Crystal	Space group	Case	Functional	Calculated VBM–CBM gap [eV]	expt.
Zn6SSe4Te	P3m1	-	DFT (PBEsol)	0.3	-
Al2PAs	R3m	+3% biaxial strain in the (0001) plane	GW (G0W0 from PBE)	2.0	-
defect chalcopyrite cadmium indium telluride	-	using the CdGa2Te4 cell parameters	PBEsol0	2.1	unstrained CdIn2Te4 (I-4): band gap = 1.15 eV (indirect)
beta-BiPd	-	-	optB88-vdW	0.0	band gap = 0 eV (orthorhombic, a metal, no gap)
monoclinic ordered Hf0.25Ti0.75Si	Pm	-	TPSS	0.0	-
15R-carborundum	-	+1% (0001) biaxial strain	HSE06 hybrid DFT	2.8	unstrained SiC (15R, R3m): band gap = 3.0 eV (indirect)
trigonal ordered MoSe1.5Te0.5	P3m1	-3% (0001) biaxial strain, out-of-plane dimension fixed	WC	0.6	MoSe1.5Te0.5 (alloy, P63/mmc): optical gap = 1.42 eV (1 layer, photoluminescence peak)
tetragonal BaCa2PbO	P4/mmm	-	HSE06 hybrid DFT	0.0	-
orthorhombic BaSrZr2O6	Amm2	-1.5% [010] uniaxial strain	PBE0@PBE	5.8	-
monoclinic ZrPtS4	P2/m	+6.75% shear deformation between [010] and [001]	GW (G0W0 from LDA)	1.0	-
In3GaTeSe3	Cm	+1% uniaxial strain along [001]	HSE06@PBE	0.8	-
orthorhombic CdInGaO4	Imma	-2.25% (100) biaxial strain, out-of-plane dimension fixed	HSE06@PBE	2.6	-
monoclinic ordered WS1.75Te0.25	Cm	-1.6% [100] uniaxial strain	DFT-LDA	0.9	-
monoclinic NaFe2S4	P2/m	-	DFT (PBEsol)	0.0	-
Al2NAs	P-4m2	-	DFT (PBE)	0.0	-
cubic magnesium metastannate	Pm-3m	-	GW (G0W0 from PBE)	2.2	MgSnO3 (phase not stated): optical gap = 3.38 eV (film, direct allowed, spray-deposited from 1:1 Mg:Sn solution, annealed at 500 C, Tauc plot)
tetragonal IrRh	P4/mmm	-1.5% (001) biaxial strain	DFT-LDA	0.0	-
rock-salt caesium fluoride	-	at a pressure of 2 GPa	r2SCAN+rVV10	6.0	CsF (Fm-3m) at ambient pressure: band gap = 9.9 eV
tetragonal SrTi2HfO6	P4/mmm	-	DFT (PBE)	0.0	-
orthorhombic Ba2InSbSe5	Cmc2_1	+1.5% [001] uniaxial strain	PBE0@PBE	2.1	unstrained Ba2InSbSe5 (Cmc21): band gap = 1.92 eV (powder)
cubic Sc2Cd3Sb4	P-43m	at a pressure of 1 GPa	HSE06 hybrid DFT	1.1	-
tetragonal titanium(IV) oxide	P4_2/nmc	-	GW (G0W0 from PBE)	3.8	TiO2 (anatase, I41/amd): band gap = 3.2 eV (bulk value)
orthorhombic LaSn2	Cmce	-	PBE+D3(BJ)	0.0	-
tetragonal Ba2ZrTiO6	P4/mmm	-	PBEsol0	4.0	Ba2ZrTiO6 (alloy, Pm-3m): band gap = 3.3 eV (diffuse reflectance)
orthorhombic FeCoPt	Imm2	-	DFT (PBE)	0.0	-
monoclinic AgPd2FeO4	C2/m	-3% (001) biaxial strain	DFT (PBEsol)	0.0	-
2H-AlCuO2	-	at a pressure of 3 GPa	PW91	1.9	-
orthorhombic SnSSe	Imma	-	HSE06 hybrid DFT	1.1	SnSSe (alloy, P-3m1): band gap = 1.59 eV (nanostructure, diffuse reflectance)
hexagonal Cs2Mg3N2Se	P6/mmm	-	HSE06@PBE	0.9	-
rhombohedral dialuminum triselenide	R3	-	PBE+D4	1.1	Al2Se3 (wurtzite, P63mc): band gap = 3.1 eV (298 K)
trigonal YGe2SbTe5	P3m1	ordered P3m1 structure with 20% unlike-atom pairs	HSE06@PBE	0.8	-
trigonal PbGe2SiO8	P3m1	-	HSE06 hybrid DFT	3.0	-